DFT results

Compound & Symmetry & Functional & Remark & Result & experimental value \\
\hline
Mg2Hf3Zn2 & Cmmm & r²SCAN & - & Bader partial charge averaged over Mg sites 1.05 e; Bader partial charge averaged over Hf sites 0.35 e; Bader partial charge averaged over Zn sites -1.58 e & - \\
TlVO$_{9}$S$_{2}$ & No. 19 & r²SCAN & - & elastic stiffness C11 118 GPa; elastic stiffness C12 20.6 GPa; elastic stiffness C13 27.2 GPa; elastic stiffness C22 42.3 GPa; elastic stiffness C23 17.8 GPa; elastic stiffness C33 32.8 GPa & - \\
Au$_{2}$Pd$_{6}$Mg & No. 12 & r²SCAN & - & reflectance at a wavelength of 450 nm 57 %; reflectance at a wavelength of 550 nm 62 %; reflectance at a wavelength of 633 nm 65 %; reflectance at a wavelength of 650 nm 65 % & - \\
AuCsPSeS$_{2}$ & No. 12 & r2SCAN+rVV10 & - & mean atomic volume 28 A^3/atom & - \\
ordered Sr$_{0.5}$Ca$_{2.5}$Cd$_{2}$ & No. 123 & r²SCAN & - & formation energy per atom -0.3 eV atom⁻¹ & - \\
TbNd$_{2}$Na$_{3}$Se$_{6}$ & No. 12 & r2SCAN+rVV10 shifted to the HSE06 gap & 4f levels left out & calculated absorption threshold measured from the band-gap energy 0.81 eV; direct-transition absorption onset at α = 10 × 10⁴ cm⁻¹ 3.41 eV; direct absorption coefficient at 589 nm 0.00 per μm; η$_{max}$ of an ideal 0.5 μm thick solar cell (direct transitions only) 1.6 % & - \\
Ce$_{2}$ONS & No. 156 & HSE06 & - & largest sphere-integrated Ce moment magnitude 0.87 μ_B & - \\
Al$_{3}$RuY$_{3}$Ge$_{2}$ & No. 189 & r²SCAN & - & real part of the dielectric function at 633 nm 12; ε$_{2}$ at 633 nm 18 & - \\
Ca2Ni2Zn & Immm & r²SCAN & - & elastic stiffness C44 26.4 GPa; elastic stiffness C55 26.0 GPa; elastic stiffness C66 45.5 GPa & - \\
FeNiNa$_{2}$F$_{7}$ & No. 74 & r2SCAN+U & - & shear modulus 36.1 GPa; Young's modulus 91.6 GPa; Poisson's ratio 0.27; density ρ 3.54 g cm⁻³; inverse volume compressibility 65.7 GPa; universal anisotropy 0.17 & - \\
Au$_{6}$RhMg$_{5}$ & No. 71 & r²SCAN & - & interband contribution to ε$_{2}$ at 3 eV 7.7; interband contribution to ε$_{2}$ at 5 eV 3.6 & - \\
PtIrRuV & No. 47 & r²SCAN & - & electronic DOS at the Fermi energy 0.43 per eV per atom & - \\
C$_{8}$H$_{14}$Br$_{2}$N$_{2}$O$_{2}$ & No. 14 & r2SCAN+rVV10 & - & energy separation between the two highest valence bands 0.00 eV & - \\
Ti2CrIr2AuAl2 & P-4m2 & r²SCAN & - & N(E$_{F}$) including spin-orbit coupling 0.47 per eV per atom & - \\
C$_{28}$H$_{16}$Cu$_{2}$F$_{8}$N$_{2}$O$_{10}$ & No. 2 & r2SCAN+rVV10 & - & Cu NQCC (absolute value) 50.9 MHz; highest Cu NQR frequency 25.5 MHz & - \\
NbNiO$_{4}$ & No. 12 & r2SCAN+U & - & zz component of the Ni electric-field-gradient tensor in its principal axis system -3.73 ×10²¹ V/m²; EFG asymmetry parameter η at the Ni site 0.54; Ni NQCC (absolute value) 14.6 MHz; highest Ni NQR frequency 7.65 MHz; zz component of the Nb electric-field-gradient tensor in its principal axis system 4.91 ×10²¹ V/m²; EFG asymmetry parameter η at the Nb site 0.13 & - \\
Yb$_{2}$BaLi$_{4}$As$_{4}$ & No. 71 & r²SCAN & - & calculated energy gap 0.0 eV & - \\
InFeF$_{6}$ & No. 163 & r2SCAN+U & - & Curie–Weiss temperature -19 K & - \\
Ga$_{2}$RhGe & No. 63 & r²SCAN & - & number of 4s electrons per germanium atom in filled states 1.5; occupied Ge 4s band centre relative to E$_{F}$ -8.40 eV; number of 4p electrons per germanium atom in filled states 2.3; occupied Ge 4p band centre relative to E$_{F}$ -4.21 eV & - \\
Fe3Ni3Pd2 & Pmmm & r²SCAN & - & mean atomic volume 12 A^3/atom & - \\
MoPbF$_{5}$ & No. 15 & r2SCAN+U & - & NN Mo–F separation 2.04 angstrom; NN Pb–F separation 2.38 angstrom & - \\
Al$_{4}$InS$_{7}$ & No. 31 & r2SCAN shifted to the HSE06 gap & - & calculated absorption threshold measured from the band-gap energy 0.03 eV; direct-transition absorption onset at α = 10 × 10⁴ cm⁻¹ 2.77 eV; direct absorption coefficient at 589 nm 4.1 per μm; η$_{max}$ of an ideal 0.5 μm thick solar cell (direct transitions only) 17.3 % & - \\
Ga$_{3}$Zn$_{3}$Ti$_{2}$ & No. 47 & r²SCAN & - & number of 4p electrons per gallium atom in filled states 2.7; occupied Ga 4p band centre relative to E$_{F}$ -3.79 eV & - \\
AgLuCaS$_{3}$ & No. 12 & r²SCAN & - & electron effective mass 0.43 m_e & - \\
NpNa$_{2}$KO$_{5}$ & No. 71 & r²SCAN & - & hole effective mass along b 2.2 m_e; effective mass of holes in the a direction 4.4 m_e; hole mass parallel to the c-axis 12 m_e & - \\
Cu$_{3}$Pd$_{4}$Mg$_{2}$ & No. 12 & r²SCAN & - & resistivity × MFP, worst axis 15.2 ×10⁻¹⁶ Ω m² & - \\
ZrSrO$_{3}$ & No. 74 & r²SCAN & - & energy separation between the two highest valence bands 0.09 eV & - \\
epsilon-Co & No. 213 & r²SCAN & - & formation energy per atom 0.1 eV atom⁻¹ & Co (β, fcc, Fm-3m): formation enthalpy = 0.11 kcal/mol (298 K, relative to hexagonal α-Co) \\
BiSrO$_{2}$Cl & No. 63 & r²SCAN & - & zz component of the Cl electric-field-gradient tensor in its principal axis system -1.31 ×10²¹ V/m²; EFG asymmetry parameter η at the Cl site 0.00; Cl NQCC (absolute value) 2.58 MHz; highest Cl NQR frequency 1.29 MHz & - \\
Ni$_{4}$FeTi$_{5}$ & No. 123 & r²SCAN & - & ħω_p 4.01 eV; root-mean-square Fermi velocity 3.23 ×10⁵ m/s; λ × ρ$_{0}$ 10.9 ×10⁻¹⁶ Ω m²; ω$_{p}$,min 1.64 eV; ω$_{p}$,max 4.77 eV; ρ × λ (best axis) 7.70 ×10⁻¹⁶ Ω m² & - \\
Ir$_{3}$Co$_{3}$Cr$_{2}$ & No. 187 & r²SCAN & - & Cr 3d projected DOS at the Fermi level (states/eV per Cr atom) 0.60; Co 3d projected DOS at the Fermi level (states/eV per Co atom) 0.79; Ir 5d projected DOS at the Fermi level (states/eV per Ir atom) 0.40 & - \\
ordered Cd$_{0.5}$Zn$_{0.5}$Se & No. 115 & r²SCAN & - & r²SCAN bandgap excluding SOC 1.35 eV & Cd0.5Zn0.5Se (alloy, F-43m): band gap = 2.1 eV (experimental value quoted from Adachi's 2009 compilation) \\